Calculated properties

Calculations on monoclinic VPd$_{6}$Au$_{2}$ (C2/m, no. 12) (+1.5% shear strain between [001] and [010]) with r2SCAN meta-GGA yield a mean distance to the nearest neighbour of 2.736 Å, a shortest distance from V to its first shell of neighbours of 2.717 Å and a longest distance from V to its first shell of neighbours of 2.812 Å.

Calculations on cubic Cs$_{2}$RbCrF$_{6}$ (Fm$\bar{3}$m, no. 225) with HSE06 hybrid DFT yield a lattice constant a of 9.248 Å, a density of 4.345 g/cm³ and a mean distance to the nearest neighbour of 2.272 Å.

With PET-OMAD-S (machine-learned potential), we obtain for MoWSi2C4 (P3m1) a formation energy of 0.19 eV/atom.

With r2SCAN meta-GGA, we obtain for zinc-blende GaSb (F-43m) (remark: without LO-TO splitting) a highest zone-center phonon frequency of 224 cm-1. As measured, GaSb (F-43m) has a highest zone-centre phonon of 225.6 cm⁻¹ (zinc blende, Raman scattering).

With vdW-DF3-opt2, we obtain for C10H2Cl2O2S2 (C2/c) a calculated smallest direct gap of 0.881 eV.

With r2SCAN meta-GGA, we obtain for tetragonal Sm$_{4}$SbSe$_{3}$ (I4/mmm, no. 139) (-2% biaxial strain in the (001) plane) (remark: doubtful: the run may have ended in a false, metastable or unconverged electronic or spin state) a volume of 28.9 Å³/atom.

Calculations on monoclinic Cu$_{2}$HgGeSeS$_{2}$Te (Cm, no. 8) with r2SCAN meta-GGA yield a mean distance from the Ge site to its 4 nearest neighbours of 2.386 Å.

Calculations on In2B3N5 (I-4m2) (at 4 GPa) with TASK yield a mean electron effective mass of 0.26 m_e.